Simulation summary

formula  space group  case  functional  result  measured
LiCa<sub>2</sub>RuO<sub>6</sub>  P2<sub>1</sub>/c  neutral Li-site vacancy (V<sub>Li</sub>), periodic cell with 40 atoms  hybrid DFT (HSE06)  density of states within about 0.4 eV of the Fermi level 0.091 states/eV per atom; spin polarisation near the Fermi level 90.07 %; net spin moment of the cell 3 μB; largest spin moment on one atom 0.549 μB  -
IrSi(100) surface  P2<sub>1</sub>/c  12.6-Å-thick slab  optPBE-vdW  work function 5.16 eV  IrSi (Pnma): work function = 5.08 eV (photoemission in UHV)